| compound | space group | experiment | method | V/N [Å3/atom] |
|---|---|---|---|---|
| YbRh2 | Fd-3m | volume = 17.10 Å³/atom (diffraction) | DFT (r2SCAN) | 17.3 |
| K2Na2BeP2 | R-3m | - | DFT (r2SCAN) | 28.0 |
| Ac3InO6 | R-3 | - | DFT (r2SCAN) | 18.4 |
| half-Heusler ZrPtSn | - | - | DFT (r2SCAN) | 21.6 |